crystal	space group	system	functional	remark	result	expt.
Zn4Cu3Ag	P4/mmm	+0.75% [001] uniaxial strain	r2SCAN-L	-	density of states within about 0.2 eV of the Fermi level 0.248 states/eV per atom	-
Nb3B2	P4/mbm	-	AM05	-	density of states within about 0.2 eV of the Fermi level 0.268 states/eV per atom	-
Cu4CoNb	F-43m	(001) biaxial strain, ε = -1.5%	DFT-LDA	doubtful: the average over energy may be far from the value at the Fermi level itself, and can even change the other way	density of states within about 0.2 eV of the Fermi level 0.400 states/eV per atom	-
MgLa3O	Pm-3m	-1% uniaxial strain along [001]	HSE	-	density of states within about 0.2 eV of the Fermi level 0.548 states/eV per atom	-
PdMn2Zr3	P4/mmm	-	AM05	doubtful: the average over energy may be far from the value at the Fermi level itself, and can even change the other way	density of states within about 0.2 eV of the Fermi level 0.604 states/eV per atom	-
CrPSe3	C2/m	-	rev-vdW-DF2	-	density of states within about 0.2 eV of the Fermi level 0.375 states/eV per atom; spin polarisation near the Fermi level -6.31 %; largest spin moment on one atom 2.748 μB	-
V2FeC2	Cmc21	-	DFT-LDA	-	density of states within about 0.2 eV of the Fermi level 0.876 states/eV per atom; spin polarisation near the Fermi level -11.79 %; largest spin moment on one atom 0.887 μB	-
NiCu	Pmma	-	GGA-PBEsol	-	density of states within about 0.2 eV of the Fermi level 1.338 states/eV per atom; shear modulus (Hill average) 71.61 GPa; Young's modulus (Hill average) 191.8 GPa; Poisson's ratio (Hill average) 0.339; longitudinal speed of sound in a polycrystal 5.597 km/s; transverse speed of sound in a polycrystal 2.760 km/s	Cu0.5Ni0.5 (alloy, Fm-3m): Young's modulus 200 GPa (film, homogeneous annealed foil, (111) texture, in-plane, microtensile test)
MnPt2Ga	Fm-3m	-	OFR2	-	density of states within about 0.2 eV of the Fermi level 0.478 states/eV per atom; mean Fermi velocity 6.733 10⁵ m/s; spin polarisation near the Fermi level -15.73 %; largest spin moment on one atom 3.836 μB	-
Pd6RuMn2	Fmmm	-	GGA-PBEsol	doubtful	density of states within about 0.2 eV of the Fermi level 1.050 states/eV per atom; spin polarisation near the Fermi level 39.35 %; largest spin moment on one atom 3.447 μB	-
Cu2AgCo2	I4mm	-	SCAN+rVV10	-	density of states within about 0.2 eV of the Fermi level 0.471 states/eV per atom; spin polarisation near the Fermi level -44.94 %; largest spin moment on one atom 1.841 μB	-
InAu6Ag2Sb	C2	-	r²SCAN	-	density of states within about 0.2 eV of the Fermi level 0.246 states/eV per atom	-
PbNiY	P6_3/mmc	-	HSE	-	density of states within about 0.2 eV of the Fermi level 0.482 states/eV per atom; shear modulus (Hill average) 37.14 GPa; Young's modulus (Hill average) 97.42 GPa; elastic constant C11 153.2 GPa; elastic constant C12 105.9 GPa; elastic constant C13 48.52 GPa	-
Nb5Ti2	C2/m	-	HSE	-	density of states within about 0.2 eV of the Fermi level 1.103 states/eV per atom	-
Fe2CrTiTa4	P4/mmm	at the lattice parameters of Ta4TiNbFe2	GGA-PBEsol	-	density of states within about 0.2 eV of the Fermi level 0.645 states/eV per atom; spin polarisation near the Fermi level 13.63 %; largest spin moment on one atom 0.743 μB; orbital moment of the most magnetic element 0.024 μB	-
K2NiF4-type VSr2O4	-	(001) biaxial strain, ε = +0.75%	GGA-PBEsol	-	density of states within about 0.2 eV of the Fermi level 0.358 states/eV per atom; spin polarisation near the Fermi level 83.95 %; largest spin moment on one atom 0.749 μB; energy relative to the unstrained cell 1.282 meV/atom; mean in-plane stress, positive in tension 1.957 GPa	-
Sn2InLu	P4/nmm	+3% [110]/[001] shear strain	r²SCAN	-	density of states within about 0.2 eV of the Fermi level 0.417 states/eV per atom; energy relative to the unstrained cell 1.350 meV/atom; shear stress 0.426 GPa	-
Ni5Nb2Ta2	Immm	at the lattice parameters of Ta2Nb2Ir5	HSE	-	density of states within about 0.2 eV of the Fermi level 0.662 states/eV per atom	-
palladium sulfide	P6_3/mmc	(0001) biaxial strain, ε = -1%	DFT-LDA	-	density of states within about 0.2 eV of the Fermi level 0.479 states/eV per atom; energy relative to the unstrained cell 1.850 meV/atom; mean in-plane stress, positive in tension -1.692 GPa	-
GaMn2Ta	Fm-3m	-	r2SCAN+rVV10	-	density of states within about 0.2 eV of the Fermi level 0.624 states/eV per atom; mean Fermi velocity 3.499 10⁵ m/s; spin polarisation near the Fermi level -2.40 %; largest spin moment on one atom 3.092 μB	-
nickel monosilicide	Pmmn	+3.38% [001]/[010] shear strain	DFT-LDA	-	density of states within about 0.2 eV of the Fermi level 0.281 states/eV per atom; mean Fermi velocity 5.859 10⁵ m/s	-
Pd6PTe2	I4mm	-	r²SCAN	-	density of states within about 0.2 eV of the Fermi level 0.545 states/eV per atom	-
ZnSc2GdN	P4/mmm	at 5 GPa	PBEsol+SOC	-	density of states within about 0.2 eV of the Fermi level 0.763 states/eV per atom; largest spin moment on one atom 6.821 μB; largest orbital moment on one atom, in size 0.015 μB	-
Zr2WTaC4	R-3m	-	WC	-	density of states within about 0.2 eV of the Fermi level 0.305 states/eV per atom	-
Zn6NbHf	P4/mmm	-	DFT-LDA	-	density of states within about 0.2 eV of the Fermi level 0.503 states/eV per atom	-
ZrCo2Si2	I4/mmm	-	WC	-	density of states within about 0.2 eV of the Fermi level 0.528 states/eV per atom	-
PtO	Fm-3m	-	r²SCAN	-	density of states within about 0.2 eV of the Fermi level 0.559 states/eV per atom; mean Fermi velocity 7.978 10⁵ m/s; energy relative to the P42/m structure 785.8 meV/atom	-
TaHfBa2O6	P4/mmm	(110) biaxial strain, ε = +1%	BEEF-vdW	-	density of states within about 0.2 eV of the Fermi level 0.266 states/eV per atom; energy relative to the unstrained cell 2.752 meV/atom; mean in-plane stress, positive in tension 3.231 GPa	-
Co3MoSi5	P3m1	-	HSE	-	density of states within about 0.2 eV of the Fermi level 0.157 states/eV per atom	-
plutonium monoantimonide	Fm-3m	-	HSE	-	density of states within about 0.2 eV of the Fermi level 1.473 states/eV per atom; spin polarisation near the Fermi level 88.74 %; largest spin moment on one atom 5.106 μB	ordered moment 0.75 μB (NaCl type, for Pu, ferromagnetic phase)
RuCu2Al4	Cmmm	-	MS2	-	density of states within about 0.2 eV of the Fermi level 0.278 states/eV per atom	-
SnMn3N	Cmcm	-	GGA-PBEsol	-	density of states within about 0.2 eV of the Fermi level 0.832 states/eV per atom; spin polarisation near the Fermi level -39.62 %; shear modulus (Hill average) 47.36 GPa; Young's modulus (Hill average) 128.9 GPa; largest spin moment on one atom 2.307 μB; Poisson's ratio (Hill average) 0.361	SnMn3N (Pm-3m): ordered moment 2.5 μB (powder, for Mn, 250 K, neutron diffraction)